BHSe (#186), temperature: 300, grain: 20; r²SCAN+rVV10; lattice thermal conductivity along the most conductive direction at 300 K (BTE, r2SCAN) 41.04 W/(m·K); average lattice thermal conductivity κ_L at 300 K without isotope scattering (Boltzmann transport equation, r2SCAN) 34.25 W/(m·K); 4-phonon to total scattering rate ratio for heat-carrying modes (phonon BTE, r2SCAN, 300 K) 10.5 %; MFP below which phonons contribute 50% of κ_lat at 300 K (r²SCAN, BTE) 62.9 nm; phononic thermal conductivity κ_ph parallel to the crystallographic a axis at 300 K from the BTE at the r2SCAN level 41.04 W/(m·K); κ_L along b at 300 K (r2SCAN, phonon BTE) 41.04 W/(m·K)
CdF2 (#136), temperature: 300; r²SCAN; lattice thermal conductivity along the most conductive direction at 300 K (BTE, r2SCAN) 3.17 W/(m·K); average lattice thermal conductivity κ_L at 300 K without isotope scattering (Boltzmann transport equation, r2SCAN) 2.74 W/(m·K); 4-phonon to total scattering rate ratio for heat-carrying modes (phonon BTE, r2SCAN, 300 K) 23.8 %; MFP below which phonons contribute 50% of κ_lat at 300 K (r²SCAN, BTE) 5.7 nm; phononic thermal conductivity κ_ph parallel to the crystallographic a axis at 300 K from the BTE at the r2SCAN level 2.51 W/(m·K); κ_L along b at 300 K (r2SCAN, phonon BTE) 2.51 W/(m·K) [measured: CdF2 (Fm-3m): thermal conductivity = 4.4 W/(m K) (300 K, steady-state longitudinal heat flow)]
Ga4BaTe7 (#31), temperature: 300; r²SCAN; lattice thermal conductivity along the most conductive direction at 300 K (BTE, r2SCAN) 0.70 W/(m·K); average lattice thermal conductivity κ_L at 300 K without isotope scattering (Boltzmann transport equation, r2SCAN) 0.58 W/(m·K); 4-phonon to total scattering rate ratio for heat-carrying modes (phonon BTE, r2SCAN, 300 K) 18.9 %; MFP below which phonons contribute 50% of κ_lat at 300 K (r²SCAN, BTE) 15.7 nm; phononic thermal conductivity κ_ph parallel to the crystallographic a axis at 300 K from the BTE at the r2SCAN level 0.38 W/(m·K); κ_L along b at 300 K (r2SCAN, phonon BTE) 0.70 W/(m·K)
AgBaP (#194), temperature: 300; r²SCAN+rVV10; lattice thermal conductivity along the most conductive direction at 300 K (BTE, r2SCAN) 4.39 W/(m·K); average lattice thermal conductivity κ_L at 300 K without isotope scattering (Boltzmann transport equation, r2SCAN) 4.38 W/(m·K); 4-phonon to total scattering rate ratio for heat-carrying modes (phonon BTE, r2SCAN, 300 K) 12.6 %; MFP below which phonons contribute 50% of κ_lat at 300 K (r²SCAN, BTE) 22.3 nm; phononic thermal conductivity κ_ph parallel to the crystallographic a axis at 300 K from the BTE at the r2SCAN level 4.30 W/(m·K); κ_L along b at 300 K (r2SCAN, phonon BTE) 4.30 W/(m·K)
Ga4AuAg3Te8 (#7); r²SCAN+rVV10; lattice thermal conductivity along the most conductive direction at 300 K (BTE, r2SCAN) 0.45 W/(m·K)
NbKO2 (#194), temperature: 300; r²SCAN; lattice thermal conductivity along the most conductive direction at 300 K (BTE, r2SCAN) 36.30 W/(m·K); average lattice thermal conductivity κ_L at 300 K without isotope scattering (Boltzmann transport equation, r2SCAN) 28.07 W/(m·K); 4-phonon to total scattering rate ratio for heat-carrying modes (phonon BTE, r2SCAN, 300 K) 10.0 %; MFP below which phonons contribute 50% of κ_lat at 300 K (r²SCAN, BTE) 30.5 nm; phononic thermal conductivity κ_ph parallel to the crystallographic a axis at 300 K from the BTE at the r2SCAN level 36.30 W/(m·K); κ_L along b at 300 K (r2SCAN, phonon BTE) 36.30 W/(m·K)
Se5S (#5), temperature: 300; r²SCAN+rVV10; lattice thermal conductivity along the most conductive direction at 300 K (BTE, r2SCAN) 2.94 W/(m·K); average lattice thermal conductivity κ_L at 300 K without isotope scattering (Boltzmann transport equation, r2SCAN) 1.50 W/(m·K); 4-phonon to total scattering rate ratio for heat-carrying modes (phonon BTE, r2SCAN, 300 K) 10.1 %; MFP below which phonons contribute 50% of κ_lat at 300 K (r²SCAN, BTE) 10.4 nm; phononic thermal conductivity κ_ph parallel to the crystallographic a axis at 300 K from the BTE at the r2SCAN level 0.80 W/(m·K); κ_L along b at 300 K (r2SCAN, phonon BTE) 0.69 W/(m·K)
Al2MgS4 (#227), temperature: 300; r²SCAN+rVV10; lattice thermal conductivity along the most conductive direction at 300 K (BTE, r2SCAN) 11.14 W/(m·K); average lattice thermal conductivity κ_L at 300 K without isotope scattering (Boltzmann transport equation, r2SCAN) 11.23 W/(m·K); 4-phonon to total scattering rate ratio for heat-carrying modes (phonon BTE, r2SCAN, 300 K) 4.4 %; MFP below which phonons contribute 50% of κ_lat at 300 K (r²SCAN, BTE) 75.3 nm; phononic thermal conductivity κ_ph parallel to the crystallographic a axis at 300 K from the BTE at the r2SCAN level 11.14 W/(m·K); κ_L along b at 300 K (r2SCAN, phonon BTE) 11.14 W/(m·K)